First-principles data

Within PET-OMAD-S (machine-learned potential), SnSi2Ge3 (Cm) (+2% (001) biaxial strain) (remark: without LO-TO splitting) is found to have a highest phonon wavenumber at q = 0 (without LO–TO splitting) of 430 1/cm.
CuAu-ordered GaAlN2 (P-4m2) (at 12 GPa) was studied in PET-OMat-S (machine-learned potential), where its direction-averaged lattice contribution to the thermal conductivity at room temperature equals 179.3 W/(m K), its lattice thermal conductivity perpendicular to the c axis at room temperature equals 198.3 W/(m K), its κph ∥ c at room temperature equals 141.3 W/(m K) and its orientation-averaged phonon thermal conductivity at room temperature for isotopically pure material equals 197.2 W/(m K).
Within PBEsol, GaCuI4 (I-4) is found to have a softest optical mode frequency at q = 0 (negative if unstable) of 36.49 1/cm and a lattice thermal conductivity perpendicular to the c axis at room temperature of 0.362 W/(m K).
Within r2SCAN, SnIrTiLi (F-43m) is found to have a ρ of 9.832 g/cc, an average nearest-neighbour interatomic distance of 2.717 Å, a unit cell dimension a of 6.275 Å and a mean distance between the titanium site and the 8 closest atoms of 2.717 Å.
Ti2Ta (Cmmm) was studied in HISS+SOC, where its calculated E_gap equals 0.0 eV.
Ba2AuIn3 (Cm) was studied in optB86b-vdW, where its calculated E_gap equals 0.0 eV.
Within HSE06, ZrHf3CN3 (Pmmm) is found to have a softest optical mode frequency at q = 0 (negative if unstable) of 118.3 1/cm.
When Ga0.25Al0.75N (alloy, wurtzite, P63mc) is measured, the band gap is 5.25 eV (film, 300 K, deep-UV photoluminescence). Within HSE06, ordered Ga0.25Al0.75N (C2/m) (-2% (001) biaxial strain) is found to have a calculated lowest direct bandgap of 5.482 eV.
SnCd2O4 (C2/m) was studied in r2SCAN, where its ΔEf equals -1.5 eV atom⁻¹.
C16 NiZr2 (I4/mcm) was studied in r2SCAN (remark: without LO-TO splitting), where its highest phonon wavenumber at q = 0 (without LO–TO splitting) equals 208 1/cm.
Within GAM, PbZnP2 (I-42d) is found to have a softest optical mode frequency at q = 0 (negative if unstable) of 68.11 1/cm.
Within r2SCAN, MoHf2 (Cmcm) (+2% strain along [010], no Poisson relaxation) is found to have a softest optical mode frequency at q = 0 (negative if unstable) of 74.81 1/cm.